First-principles data

According to GW (G0W0@r2SCAN), a two-dimensional crystal of Bi2S2Te (R3m) (1-layer) has a computed Eg of 1.9 eV.
According to HSE06, the (001) surface of CdZnGe2O6 (C2/c) (10.6 Å film) has a computed Eg of 3.4 eV.
At the r2SCAN level, In2Al (C2/c) shows a computed Eg of 0.0 eV.
According to HISS+SOC, Sr2AuSb (Fm-3m) has a computed Eg of 0.8 eV.
According to EV93, the (11-20) facet of Pt2Zn4AlSi (P-6m2) (film 10.4 angstroms in thickness) has a computed Eg of 0.0 eV.
According to HSE06, ordered AlP0.6Sb0.4 (Imm2) has a computed Eg of 0.9 eV.
According to HISS+SOC, a (001)-oriented slab of ScNbGe (slab thickness of about 7 Å, indexed in the ordered cell, Sc atoms nearest the surface replaced with As) has a computed Eg of 0.0 eV.
At the PBE0@PBE level, the (001) facet of TaNO (C2/m) (film 6.4 angstroms in thickness) shows a computed Eg of 4.0 eV. Experiment gives bulk TaNO (C2/m) an optical gap of 2.15 eV (roughly, at an unstated temperature).
At the HSE06 level, a (11-20)-oriented slab of Au2InSn (slab thickness of about 8 Å, indexed in the ordered cell, In atoms nearest the surface replaced with Al) shows a computed Eg of 0.0 eV.
According to SG4, the (100) surface of CaPtCuGa2 (P4/nmm) (6.4 Å film) has a computed Eg of 0.0 eV.
According to mBEEF, Y2SiGe2 (C2/m) has a computed Eg of 0.0 eV.
At the LDA level, Al2Si2SO5 (Cm) shows a computed Eg of 4.3 eV.
At the HSE06 level, the (110) facet of TaRhAl2 (P4/mmm) (film 12.4 angstroms in thickness) shows a computed Eg of 0.0 eV.
At the r2SCAN+D3(BJ)+SOC level, a two-dimensional crystal of In2Ga4Te5Se (Cm) (1-layer) shows a computed Eg of 1.7 eV.
At the MS0 level, the (100) facet of Ag3AsS4 (Pmn2_1) (film 11.6 angstroms in thickness) shows a computed Eg of 1.5 eV.
According to HSE12, the (110) facet of monoclinic HfO2 (film 3.6 angstroms in thickness) has a computed Eg of 5.9 eV. Experiment gives bulk HfO2 (monoclinic, P21/c) a band gap of 6.0 eV (approximate).